HSE06 gives Au$_3$SnBi$_2$ (Fmmm, orthorhombic) a calculated E$_g$ of 0.00 eV.

TASK predicts that V$_3$Mo$_3$Si$_2$ (R32, rhombohedral) has a calculated E$_g$ of 0.00 eV.

HSE06 predicts that Sn$_4$As$_3$S (Cmmm, orthorhombic) has a calculated E$_g$ of 0.00 eV.

PBEsol gives NiAuSn$_6$ (R-3, rhombohedral) a calculated E$_g$ of 0.00 eV.

r2SCAN+D3(BJ) gives a (001)-oriented surface of CsRb$_4$Br$_5$ (I4/mmm, tetragonal) (t$_{film}$ = 17.3 Å) a calculated E$_g$ of 4.92 eV.

HSE06 gives Li4NpO5 (I4/m) a calculated E$_g$ of 3.93 eV.

r2SCAN+SOC gives a (100)-oriented surface of V$_2$WSi$_2$ (P4/mbm, tetragonal) (t$_{film}$ = 12.9 Å) a calculated E$_g$ of 0.00 eV.

PBEsol+DMFT predicts that a (11-20)-oriented surface of Co$_3$Al$_4$ (R3m, rhombohedral) (t$_{film}$ = 4.1 Å) has a calculated E$_g$ of 0.00 eV.

HSE03 gives TiNb$_2$Mo$_3$ (P4/mmm, tetragonal) a calculated E$_g$ of 0.00 eV.

HSE06 predicts that the (100) surface of AgAl (P4/mmm) (7.1 Å film) has a calculated E$_g$ of 0.00 eV.

HSE06 gives a (110)-oriented surface of CaPb (P4/mmm, tetragonal) (t$_{film}$ = 5.0 Å) a calculated E$_g$ of 0.00 eV.

When PbHfO3 (perovskite, Pbam) is measured, the band gap is 3.4 eV (optical measurement). ωB97X predicts that PbHfO$_3$ (lead hafnate) (R-3c, rhombohedral) (remark: doubtful: the step to a band edge, which was taken from another method's bands, may not hold here) has a calculated E$_g$ of 8.57 eV.

HSE06 predicts that the (11-20) surface of Ta4AuC2As (P-6m2) (4.8 Å film) has a calculated E$_g$ of 0.00 eV.

Measurements on bulk HfNi2Al (Fm-3m) find a band gap of 0 eV (a metal, no gap). HSE12s+SOC gives a (110)-oriented surface of Heusler HfNi$_2$Al (t$_{film}$ = 8.5 Å) a calculated E$_g$ of 0.00 eV.

MS2 predicts that Mg2Pb3S3Se2 (R3m) has a calculated E$_g$ of 0.73 eV.

HSE06 gives a (110)-oriented surface of BaSr$_3$Pd (Cmc2$_1$, orthorhombic) (t$_{film}$ = 7.4 Å) a calculated E$_g$ of 0.00 eV.